First-principles data

Within HSE12, orthorhombic W2InGaO8 (Imm2) (under an applied pressure of 6 GPa) is found to have a calculated E_gap of 0.00 eV. Within evGW0@r2SCAN, GeSiO4 (Cmmm) is found to have a calculated smallest valence-to-conduction band gap at the same k-point of 6.349 eV. hexagonal SiSn (P63mc) was studied in DFT (LDA) (remark: without LO-TO splitting), where its highest Γ-point phonon frequency equals 360 cm⁻¹. Within PET-MAD-S 1.6 (machine-learned potential), trigonal GaInAsSb (P3m1) ((11-20) in-plane biaxial strain of +1.5%) is found to have a cell volume per atom of 29.3 A^3/atom. orthorhombic Ba2GeSe4 (Ama2) was studied in PBEsol+D3(BJ), where its effective mass of electrons equals 0.39 mₑ. Within DFT (PBEsol), PtPd2 (Cmcm) (-4.5% uniaxial strain along [001], other dimensions held) (remark: without LO-TO splitting) is found to have a highest Γ-point phonon frequency of 252 cm⁻¹. Within DFT (PBEsol), trigonal TiAgAl3 (P3m1) is found to have a single-crystal elastic constant C33 of 181.2 GPa, a single-crystal elastic constant C44 of 32.17 GPa, an isotropically averaged Drude plasma energy of 4.256 eV, a ħω_p,ab of 3.664 eV, a Drude plasma frequency for light polarized along c of 5.243 eV and a bulk resistivity × MFP, directional mean of 12.28 10⁻¹⁶ Ω m². Within hybrid DFT (HSE06), tetragonal Al3PSb2 (I-4m2) is found to have a calculated E_gap of 1.48 eV. Within hybrid DFT (HSE06), monoclinic LaBiO2Se (P21/m) (+3% [001] uniaxial strain, lateral dimensions fixed) is found to have a calculated E_gap of 2.96 eV. Within PET-OMat-S+D3(BJ) (machine-learned potential), tetragonal Ag2HgGeTe4 (I-42m) (ε_biax = +1.5% in the (100) plane, all other strains zero) is found to have a lowest zone-center optical phonon frequency (negative if imaginary) of 20.29 cm⁻¹. hexagonal SrAuAs (P-6m2) was studied in PET-MAD-S 1.6 (machine-learned potential) (remark: without LO-TO splitting), where its highest Γ-point phonon frequency equals 150 cm⁻¹. monoclinic CaTaNbO6 (Cm) was studied in DFT (r2SCAN), where its mean Ca-site bond distance (CN = 6) equals 2.386 Å. rhombohedral Cd3Zn2Te5 (R3m) was studied in hybrid DFT (HSE06), where its cell volume per atom equals 32.8 A^3/atom. Pb3CdS4 (R-3m) was studied in WC (remark: doubtful), where its effective mass of electrons equals 0.17 mₑ. Within DFT (r2SCAN), trigonal TaNbSi3C5 (P3m1) (under an applied pressure of 4.5 GPa) is found to have an e-ph resistivity at 300 K (I ∥ ab) of 124.2 μΩ cm, a phonon resistivity ρ_ph parallel to c at T = 300 K of 620.6 μΩ cm, an electron-phonon coupling constant λ of 1.458 and a mean free path of electrons at 300 K of 1.803 nm. Within mBEEF, tetragonal V4GaGe (P4/mmm) ((001) in-plane biaxial strain of -1%) is found to have a cell volume per atom of 13.3 A^3/atom. Within r2SCAN+SOC, tetragonal SrAg2Ge2 (I4/mmm) is found to have a cell volume per atom of 21.5 A^3/atom. Measurements on it find a volume of 21.49 Å³/atom (diffraction). Li6OTe2 (P-3m1) was studied in DFT (r2SCAN), where its effective mass of electrons equals 0.65 mₑ. monoclinic Be5NbO6 (C2/m) was studied in SevenNet-l3i5 (machine-learned potential), where its cell volume per atom equals 8.1 A^3/atom. trigonal KLiCdO2 (P3m1) was studied in DFT (r2SCAN), where its reciprocal of the direction-averaged inverse hole effective mass equals 1.069 mₑ. Within hybrid DFT (HSE06), tetragonal PbHg2Zn2Se5 (I-4m2) (remark: without LO-TO splitting) is found to have a highest Γ-point phonon frequency of 208 cm⁻¹. Within DFT (r2SCAN), orthorhombic LaYCo (Immm) (uniaxial strain ∥ [100]: +0.8%) is found to have a first-shell La bond distance (max.) of 2.617 Å and a mean lateral strain ε_lat of -0.206 %. Within hybrid DFT (HSE06), MnTiF6 (P-1) is found to have a largest atomic spin magnetic moment of 4.430 μ_B. Within DFT (r2SCAN), orthorhombic CdPb2S3 (Immm) (in the MgPb2S3 lattice) is found to have a lowest zone-center optical phonon frequency (negative if imaginary) of 22.90 cm⁻¹. triclinic CaAgGaSe2S (P1) was studied in DFT (r2SCAN), where its calculated E_gap equals 1.60 eV. Within BLYP, tetragonal HfS (I41md) (in the TiS lattice) (remark: without LO-TO splitting) is found to have a highest Γ-point phonon frequency of 403 cm⁻¹. Within DFT (r2SCAN), cubic Mn2CoAl (F-43m) ((110) in-plane biaxial strain of -3%) (remark: doubtful: the run may have ended in a false, metastable or unconverged electronic or spin state) is found to have a net magnetization of 2.00 μB per atom. In the lab, unstrained Mn2CoAl (inverse Heusler, F-43m) shows a saturation moment per atom of 0.5 μB. MnCo2Pt (P4/mmm) was studied in SevenNet-l3i5 (machine-learned potential), where its bulk modulus K equals 145 GPa. cubic MgY3O (Pm-3m) was studied in DFT (PBEsol), where its polycrystalline transverse sound velocity equals 3.289 km s⁻¹ and its Debye temperature from elastic constants equals 387.6 K. Within DFT (PBEsol), monoclinic Ca4Pt (P2/m) (remark: without LO-TO splitting) is found to have a highest Γ-point phonon frequency of 212 cm⁻¹. Within DFT (PBEsol), monoclinic Li4Zr2Se3S3 (Cm) is found to have a calculated E_gap of 0.84 eV. monoclinic AlB2N3 (Cm) (under an applied pressure of 2.5 GPa) was studied in r2SCAN+rVV10, where its lowest zone-center optical phonon frequency (negative if imaginary) equals 155.7 cm⁻¹, its isotropic average of the lattice thermal conductivity tensor at 300 K equals 187.6 W/mK and its orientation-averaged phonon thermal conductivity at 300 K for isotopically pure material equals 196.5 W/mK.